Simulation summary

* magnesium germanium nitride in I-42d, No. 122: PET-OMAD-S+D3(BJ) (machine-learned potential) bulk modulus B0 158 GPa
* InAl3P4 in P-4m2, on the lattice of InGa3P4: r²SCAN+D3(BJ) reciprocal of the direction-averaged inverse hole effective mass 0.338 m_e
* HgY in Pm-3m, No. 221: PBEsol bulk modulus B0 75 GPa
* ScPd2Ga in Fm-3m: SCAN density of states N(E) averaged over approximately EF ± 0.2 eV 0.445 states/eV per atom, average electron speed at the Fermi level 6.824 10⁵ m/s
* InAl2N3 in P3m1: GW (G0W0 from PBE) calculated band gap 2.26 eV
* carborundum in P63/mmc, No. 194: PET-OMat-S (machine-learned potential) ΔHf 0.52 eV atom⁻¹; vs measured: SiC (phase not stated): formation enthalpy -15 kcal/mol, or -0.325 eV/atom (298 K)
* ScGaN2 in R-3m: HSEsol calculated band gap 2.62 eV
* Mg3NF3 in Pm-3m, No. 221, under biaxial strain of +2.4% in the (111) plane, other dimensions fixed: PBE frequency of the lowest Γ-point optical mode (negative values denote imaginary frequencies) 194.7 cm^-1
* WTaC in P3m1, No. 156, same cell size and shape as TaNbC: PBEsol avg. NN distance rNN 2.160 angstrom, average of the 3 shortest interatomic distances from the W site 2.143 angstrom
* CuIr in P-6m2, No. 187: PBEsol density of states N(E) averaged over approximately EF ± 0.2 eV 1.174 states/eV per atom, average electron speed at the Fermi level 3.009 10⁵ m/s, Voigt–Reuss–Hill shear modulus 98.64 GPa, polycrystalline Young's modulus (Hill) 263.5 GPa, second-order elastic constant C11 475.5 GPa, second-order elastic constant C12 219.7 GPa
* rhombohedral lanthanum aluminum oxide in R-3c, No. 167, biaxially strained by -0.5% in the (0001) plane: PBEsol (remark: without LO-TO splitting) maximum zone-center phonon frequency (no LO-TO splitting) 764 cm^-1
* CuAl3 in Pm-3m, No. 221: PET-OMAD-S (machine-learned potential) ΔHf -0.03 eV atom⁻¹
* B1 niobium(IV) carbide, biaxially strained by +3% in the (001) plane: MACE-MPA-0 (machine-learned potential) volume 11.9 Å³ per atom; vs measured: unstrained NbC (Fm-3m): volume 11.16 Å³/atom (diffraction)
* octalithium stannate in R-3, No. 148: GLLB-SC (remark: doubtful) reciprocal of the direction-averaged inverse hole effective mass 2.315 m_e
* Cd2SSe in P-4m2, No. 115, uniaxial strain ∥ [001]: -1%: AM05 calculated smallest valence-to-conduction band gap at the same k-point 0.740 eV
* T2-MgAl2C2 in P-3m1: r2SCAN a 3.370 angstrom, c 5.773 angstrom, mass per unit volume 2.993 g/cm³, avg. NN distance rNN 2.099 angstrom; vs measured: a = 3.368 Å
* wurtzite BP in P63mc: vdW-DF-cx (remark: without LO-TO splitting) maximum zone-center phonon frequency (no LO-TO splitting) 814 cm^-1; vs measured: BP (zinc blende, F-43m): highest zone-centre phonon 794 cm⁻¹ (300 K, Raman scattering)
* NiAgIn2 in Fm-3m: PBE density of states N(E) averaged over approximately EF ± 0.2 eV 0.273 states/eV per atom, average electron speed at the Fermi level 10.10 10⁵ m/s
* Ti2WTa in Fm-3m, No. 225: PBEsol density of states N(E) averaged over approximately EF ± 0.2 eV 1.770 states/eV per atom, average electron speed at the Fermi level 4.033 10⁵ m/s, Voigt–Reuss–Hill shear modulus 36.99 GPa, polycrystalline Young's modulus (Hill) 103.9 GPa, second-order elastic constant C11 219.3 GPa, second-order elastic constant C12 160.8 GPa
* CdTi3C in Pm-3m, No. 221: PET-OMat-S (machine-learned potential) longitudinal wave velocity of the polycrystalline aggregate 6.823 km/s, isotropic aggregate VS 4.098 km/s, Debye temperature from elastic wave velocities 543.9 K
* WTaNb2C4 in P4/mmm: PBEsol frequency of the lowest Γ-point optical mode (negative values denote imaginary frequencies) 123.4 cm^-1
* L12 scandium trialuminide, biaxially strained by +2.4% in the (111) plane: AM05 basal-plane resistivity scaling figure of merit (ρ0λ) 12.94 10⁻¹⁶ Ω m², ρλ product along [001] 13.14 10⁻¹⁶ Ω m², strain-induced change in total energy 12.00 meV atom⁻¹, average in-plane normal stress (+ tensile, − compressive) 4.606 GPa
* RhNb in P63/mmc, No. 194: PBEsol room-temperature resistivity 30.0 μΩ-cm
* InScGaN3 in I4mm, No. 107: PET-MAD-S 1.6 (machine-learned potential) volume 11.2 Å³ per atom